Computed values

rVV10 predicts that a two-dimensional crystal of monoclinic MnPSe4 in C2/m (2 layers) has a DOS within ~0.2 eV of EF of 0.244 states/eV per atom, a near-EF spin polarization of -5.86 % and a highest spin magnetic moment among all atomic sites of 2.583 Bohr magnetons. HSE06 gives a (010)-oriented surface of orthorhombic Zr3B4 in Immm (8.8 Å film) a DOS within ~0.2 eV of EF of 0.338 states/eV per atom. HSE06 gives a (10-10)-oriented surface of hexagonal Hf3Ir2CuAl3 in P-62m (6.2 Å film) (remark: doubtful) a DOS within ~0.2 eV of EF of 0.456 states/eV per atom. r2SCAN+SOC gives Ti2Ge in I4/mmm a DOS within ~0.2 eV of EF of 0.942 states/eV per atom. PBEsol predicts that a (110)-oriented surface of tetragonal WMo9 in P4/mmm (6.6 Å film) (remark: doubtful) has a DOS within ~0.2 eV of EF of 0.850 states/eV per atom. HSE12 gives a (100)-oriented surface of orthorhombic ScNiSn in Pnma (9.9 Å film) a DOS within ~0.2 eV of EF of 0.258 states/eV per atom. r²SCAN predicts that hexagonal CaCu2Ge in P63/mmc has a DOS within ~0.2 eV of EF of 0.350 states/eV per atom. HSE06 predicts that a (100)-oriented surface of tetragonal CaRh2GaGe in I4mm (6.2 Å film) has a DOS within ~0.2 eV of EF of 0.465 states/eV per atom. r²SCAN predicts that Nb8Ir in I4/mmm has a DOS within ~0.2 eV of EF of 0.807 states/eV per atom. r2SCAN+SOC gives a (010)-oriented surface of monoclinic Pd4AuIn in C2/m (3.9 Å film) a DOS within ~0.2 eV of EF of 0.685 states/eV per atom. PBEsol gives a (101)-oriented surface of tetragonal CaSc2Pt3 in P4/mmm (12.4 Å film) (remark: doubtful) a DOS within ~0.2 eV of EF of 0.602 states/eV per atom. PBEsol gives a thin (10-10)-oriented layer of Y6GaAs2 (about 14 Å thick (on the ordered crystal's own axes), with Lu for the outermost Y) a DOS within ~0.2 eV of EF of 1.256 states/eV per atom. Experimentally, CoPd (alloy, Fm-3m) has an ordered moment of 2 μB (for Co, neutron diffuse scattering). HSE06 predicts that trigonal CoPd in P-3m1 has a DOS within ~0.2 eV of EF of 0.591 states/eV per atom, a near-EF spin polarization of -62.99 % and a highest spin magnetic moment among all atomic sites of 2.207 Bohr magnetons. r²SCAN predicts that the (0001) surface of CuAl4 in R-3m (11.1 Å film) has a DOS within ~0.2 eV of EF of 0.316 states/eV per atom. r2SCAN+rVV10 gives a (100)-oriented surface of tetragonal Ni6SiS2 in I4mm (3.5 Å film) a DOS within ~0.2 eV of EF of 1.015 states/eV per atom. HSE06 predicts that a (001)-oriented surface of tetragonal TaNb2 in I4/mmm (4.9 Å film) has a DOS within ~0.2 eV of EF of 0.633 states/eV per atom. r²SCAN gives a (110)-oriented surface of cubic CuAlGe in F-43m (6.1 Å film) a DOS within ~0.2 eV of EF of 0.441 states/eV per atom. PBEsol predicts that monoclinic NiV2Se4 in C2/m has a DOS within ~0.2 eV of EF of 0.784 states/eV per atom. LDA gives a (110)-oriented surface of cubic ZrPtZn2 in F-43m (4.5 Å film) a DOS within ~0.2 eV of EF of 0.980 states/eV per atom. HSE06 predicts that the (010) surface of Co2PdNi3 in C2/m (11.4 Å film) has a DOS within ~0.2 eV of EF of 0.256 states/eV per atom, a near-EF spin polarization of -21.34 % and a highest spin magnetic moment among all atomic sites of 2.495 Bohr magnetons. HISS+SOC gives the (100) surface of CaAg3In in I4mm (6.2 Å film) a DOS within ~0.2 eV of EF of 0.467 states/eV per atom. HSE06 predicts that a (10-10)-oriented surface of rhombohedral PtNi3 in R-3m (4.5 Å film) has a DOS within ~0.2 eV of EF of 0.293 states/eV per atom, a near-EF spin polarization of -18.75 % and a highest spin magnetic moment among all atomic sites of 1.353 Bohr magnetons. mBEEF gives a (100)-oriented surface of monoclinic Pt2Pd3Zn2 in C2/m (4.4 Å film) a DOS within ~0.2 eV of EF of 1.080 states/eV per atom. HSEsol gives a (001)-oriented surface of orthorhombic NbVSi in Pnma (11.8 Å film) a DOS within ~0.2 eV of EF of 0.409 states/eV per atom. EV93 predicts that the (100) surface of CaYZn4 in Immm (6.6 Å film) has a DOS within ~0.2 eV of EF of 0.861 states/eV per atom. r²SCAN gives a (10-10)-oriented surface of trigonal Ti3MoRh2 in P-3m1 (7.5 Å film) a DOS within ~0.2 eV of EF of 0.648 states/eV per atom. HSE06 predicts that a (11-20)-oriented surface of hexagonal Hf4GeC2Bi in P-6m2 (5.0 Å film) has a DOS within ~0.2 eV of EF of 0.440 states/eV per atom. PBEsol predicts that a (100) film of TaRu2Ge (about 8 Å thick (on the ordered crystal's own axes), with Os for the outermost Ru) has a DOS within ~0.2 eV of EF of 0.663 states/eV per atom. r²SCAN predicts that the (010) surface of Y2PtSi in Amm2 (5.9 Å film) has a DOS within ~0.2 eV of EF of 0.873 states/eV per atom. AM05 predicts that a (100)-oriented surface of tetragonal Mg2LaInSi in I4mm (6.6 Å film) (remark: doubtful) has a DOS within ~0.2 eV of EF of 0.789 states/eV per atom. HSE06 gives the (001) surface of NiZnAs in P4/nmm (16.6 Å film) a DOS within ~0.2 eV of EF of 0.377 states/eV per atom. PBEsol predicts that the (001) surface of Zr2MoGe6 in C222 (6.9 Å film) (remark: doubtful) has a DOS within ~0.2 eV of EF of 0.655 states/eV per atom.